Hf2N [P4_2/mnm], biaxially strained by +1.5% in the (001) plane | DFT-PBEsol | calculated energy band gap: 0.00 eV
Ag2Se [Cmcm], relaxed from Pnma | SevenNet-0 (machine-learned potential) | average volume per atom: 24.2 Å³ per atom [experiment: Ag2Se (P212121): volume 19.80 Å³/atom (diffraction)]
Se [Pmma], biaxially strained by -1.5% in the (001) plane | r2SCAN+D3(BJ) | maximum distance from Se to its first-shell neighbors: 2.660 Å | out-of-plane strain normal to (001): 1.358 %
YF3 [Fm-3m] | DFT-PBEsol | formation energy from the elements: -3.88 eV atom⁻¹ [experiment: YF3 (Pnma): formation enthalpy -1770.8 kJ/mol]
ScBP2 [P3m1] | DFT-PBEsol | mass per unit volume: 3.120 g cm⁻³ | average nearest-neighbor distance ⟨d_NN⟩: 2.112 Å | a: 3.169 Å | lattice constant c: 7.202 Å | average distance from the P site to its first coordination shell: 1.949 Å
GaAl2As2Sb [P3m1] | DFT-r2SCAN (remark: without LO-TO splitting) | highest phonon wavenumber at q = 0 (without LO–TO splitting): 374 cm-1
vacancy-ordered double perovskite SnCs2I6 | TPSS | electron band mass: 0.28 m_0
Pb2SnTiO6 [Amm2] | DFT-PBE | calculated direct band gap: 2.000 eV
Al2InAs3 [P3m1], in the InAl2Sb3 lattice | DFT-PBE (remark: doubtful) | single-crystal elastic constant C44: 22.15 GPa | Hill-averaged Poisson ratio: 0.028 | polycrystalline P-wave velocity: 3.625 km/s | polycrystalline transverse sound velocity: 2.527 km/s | Debye temperature from elastic wave velocities: 256.9 K
MnAu [Pm-3m] | WC (remark: not the ground state) | bulk modulus: 132 GPa
PbSi3Ge4 [P3m1] | DFT-PBEsol | average volume per atom: 23.5 Å³ per atom
SnHfSr2O6 [P4/mmm] | DFT-PBE | electron band mass: 0.31 m_0
FeNi2B3 [C2/m], +2.25% shear strain between [100] and [010] | DFT-PBE | average nearest-neighbor distance ⟨d_NN⟩: 1.955 Å | shortest center-to-vertex distance in the Fe coordination polyhedron: 2.111 Å | maximum distance from Fe to its first-shell neighbors: 2.158 Å
Ga3In5O12 [P1] | DFT-PBE | electron band mass: 0.14 m_0
HfTiCN [P4/mmm] | MACE-MPA-0 (machine-learned potential) | single-crystal elastic constant C44: 163.8 GPa
orthorhombic ZnGeN2 [Pna2_1], biaxially strained by +3% in the (001) plane | DFT-PBEsol (remark: doubtful) | strain energy per atom: 22.82 meV per atom
D03-ordered AlFe3 | DFT-PBEsol | average volume per atom: 11.5 Å³ per atom
wurtzite AlN | PBE+D2 | ⟨ε_∞⟩: 4.523 [experiment: electronic permittivity 4.6]
NiCoRu [C2/m] | DFT-r2SCAN | electronic DOS in a window of about ±0.2 eV centered on the Fermi energy: 1.149 states/eV per atom | spin polarization near the Fermi level: -26.54 % | maximum site-projected spin moment: 1.936 μ_B
VOTe [Pmn2_1], in the TaOTe lattice | DFT-r2SCAN | electronic DOS in a window of about ±0.2 eV centered on the Fermi energy: 0.630 states/eV per atom | spin polarization near the Fermi level: 66.09 % | maximum site-projected spin moment: 1.533 μ_B
PbGe5C6 [P3m1] | PBE0@PBE | calculated direct band gap: 2.669 eV
PdTeSe [C2/m] | PET-OMat-S (machine-learned potential) | average volume per atom: 22.9 Å³ per atom
FeInNAs [P3m1] | DFT-PBEsol (remark: without LO-TO splitting) | highest phonon wavenumber at q = 0 (without LO–TO splitting): 642 cm-1
Sr4Mn6SO16 [Fmm2] | DFT-r2SCAN | total magnetic moment per atom: 0.00 Bohr magnetons per atom